{"compound": "MgZn3O4", "space_group": "Pmc21", "system": "N substituting for O (site 1 of 4), 6.25% N", "method": "hybrid DFT (HSE06)", "remark": "doubtful", "theoretical largest spacing between adjacent energy levels near the Fermi level [eV]": 1.875, "experiment": "Mg0.25Zn0.75O (alloy, wurtzite, P63mc): band gap = 3.8 eV (film, 300 K, optical absorption)"}
{"compound": "BaMgSi", "space_group": "Pnma", "system": "(010) surface, 7.1 Å film", "method": "HISS+SOC", "theoretical Eg (direct) [eV]": 0.197}